Calculated properties

tin oxide SnO2 (C2/m) by HSE06 → theoretical Eg^dir 2.914 eV [lab value: SnO2 (P42/mnm): band gap = 3.6 eV (300 K, optical)]
Ti-Mo-Cr compound Ti2MoCr (Fm-3m) by r2SCAN (remark: not the ground state) → crystallographic density Dx 6.438 g/cm^3, nearest-neighbor distance averaged over all atoms 2.733 Å, length of lattice vector a 6.311 Å, mean bond length between the Ti site and its 8 nearest neighbours 2.733 Å
Ti-Co-Cu compound TiCo4Cu3 (I4/mmm), constrained to the TiCo4Al3 lattice by r2SCAN (remark: doubtful) → density of states within about 0.2 eV of the Fermi energy 0.828 states/eV per atom, spin polarization near the Fermi level -34.79 %, largest on-site spin moment 1.584 μ_B
SeTe2 (P63mc) by GW (G₀W₀@r²SCAN) → theoretical energy gap 0.76 eV
silver indium gallium oxide Ag3InGa2O6 (C2/m) by PBEsol → cell volume per atom 12.8 Å³/atom
ordered Ca2NCl0.5I0.5 (P-6m2), under an applied pressure of 2 GPa by MACE-MPA-0+D3(BJ) (machine-learned potential) (remark: without LO-TO splitting) → ω_max(Γ) 442 cm-1
BrCl2Cs (R-3m) by vdW-DF2 → cell volume per atom 35.1 Å³/atom
ordered BaS0.25Se0.75 (Cmmm), (100) plane strained biaxially by +2.4%, remaining dimensions unchanged by r2SCAN → E_strain 11.48 meV per atom, half-trace of the in-plane stress tensor (compression negative) 2.028 GPa
B2GaP2Sb (P3m1), under an applied pressure of 20 GPa by PBEsol (remark: without LO-TO splitting) → ω_max(Γ) 837 cm-1
ordered K0.5Rb0.5AgO2 (Amm2) by r²SCAN+D4 → static dielectric constant κ 6.6
rubidium scandium telluride RbScTe2 (R-3m), +0.5% uniaxial deformation along [1-100] by LDA → E_strain 0.100 meV per atom, longitudinal stress in uniaxial tension (+) or compression (−) 0.235 GPa
ScTlSnBr6 (P312), -0.75% uniaxial strain along [1-100] by SCAN0 → theoretical Eg^dir 4.581 eV
TiTaWGa (F-43m) by HSE06 → B0 197 GPa
Au-In-Sn compound Au2InSn (I-4m2) by r2SCAN → cell volume per atom 21.0 Å³/atom
Mg2VN3 (C2/c) by PET-MAD-S 1.6+D3(BJ) (machine-learned potential) → softest optical mode frequency at q = 0 (negative if unstable) -130.9 cm-1
InGa6As7 (I-4m2) by PBEsol (remark: doubtful: the gap is so narrow that the bands may be inverted) → harmonic mean of the directional hole effective masses 0.043 m₀